optPBE-vdW gives BaCo2Si in Pmmn a volume of 20.4 Å³ per atom.

mBEEF predicts that Li₂AlH₅ in P4/mmm has a volume of 10.2 Å³ per atom.

rVV10 gives CHF₃ in P6₃ (at 3 GPa) a volume of 9.8 Å³ per atom.

When CrB2 (P6/mmm) is measured, the volume is 7.82 Å³/atom (diffraction). DFT-LDA predicts that AlB2-type CrB2 in P6/mmm has a volume of 7.2 Å³ per atom.

r2SCAN meta-GGA predicts that orthorhombic zinc tin nitride in Pna2₁ has a volume of 13.5 Å³ per atom.

r²SCAN+D3(BJ) gives C₄Se₆ in P2₁/c (at 4 GPa) a volume of 18.7 Å³ per atom.

PET-OMAD-S (machine-learned potential) predicts that Sc₄Sb₃Se in Cmmm ((001) biaxial strain, ε = +0.5%) has a volume of 23.4 Å³ per atom.

GGA-PBEsol gives La₂PdAs₂ in P6₃/mmc (at 1.5 GPa) a volume of 24.1 Å³ per atom.

rev-vdW-DF2 predicts that PtV₂Se₆ in C2/m (spin-polarized, FM) has a volume of 20.0 Å³ per atom.

SCAN predicts that Li₂YSbS₄ in I4̄m2 has a volume of 20.4 Å³ per atom.

optB88-vdW predicts that Hf₃S₄Te₂ in C2/m has a volume of 26.5 Å³ per atom.

In the lab, SrNb2O6 (P21/c) shows a volume of 13.18 Å³/atom (diffraction). rSCAN gives strontium metaniobate in P3̄1m a volume of 14.3 Å³ per atom.

HISS predicts that Nb₄Mo₃Ni₂ in P3̄m1 (under uniaxial strain of -1.5% in the [11̄00] direction) has a volume of 15.4 Å³ per atom.

HSE06 hybrid DFT gives Rb₂Ag₂HfSe₄ in C222 a volume of 31.0 Å³ per atom.

GGA-PBEsol gives NbW in Cmmm a volume of 16.4 Å³ per atom.

r2SCAN meta-GGA predicts that CdZn₂STe₂ in C222 ((001) biaxial strain, ε = +1%) has a volume of 25.0 Å³ per atom.

r2SCAN meta-GGA predicts that SrIr₂Si₂ in I4/mmm (under uniaxial strain of -3% in the [100] direction) has a volume of 17.7 Å³ per atom.

HSE06+D3 predicts that Hf₄ZrS₆Se₄ in P3m1 (at 0.5 GPa) has a volume of 23.4 Å³ per atom.

MS-PBEl predicts that Cd₃SbBr₃ in Pm has a volume of 39.3 Å³ per atom.

GGA-PBEsol gives CoMnS3 in P21/m a volume of 14.4 Å³ per atom.

GGA-PBEsol gives CuZr in R3̄m a volume of 17.4 Å³ per atom.

SevenNet-l3i5 (machine-learned potential) predicts that Zn₇Cu in Fmmm ((010) biaxial strain, ε = -1.5%) has a volume of 14.3 Å³ per atom.

GGA-PBEsol gives Pd8CuAuIn6 in I4/mmm (-1% uniaxial strain along [100]) a volume of 16.4 Å³ per atom.

HISS gives Nb3Ru5Ni4 in Pmmm (-3% biaxial strain in the (100) plane) a volume of 12.7 Å³ per atom.